Experimentally, RuSb2 (Pnnm) has a band gap of 0.29 eV (marcasite, single crystal, electrical resistivity). We ran HSE03 on marcasite-type RuSb2 [Pnnm] and found that its calculated band-gap energy is 0.40 eV.

When a two-dimensional structure of SnO (stannous oxide) is calculated with PBE, the ionization potential (IP) is 5.36 eV.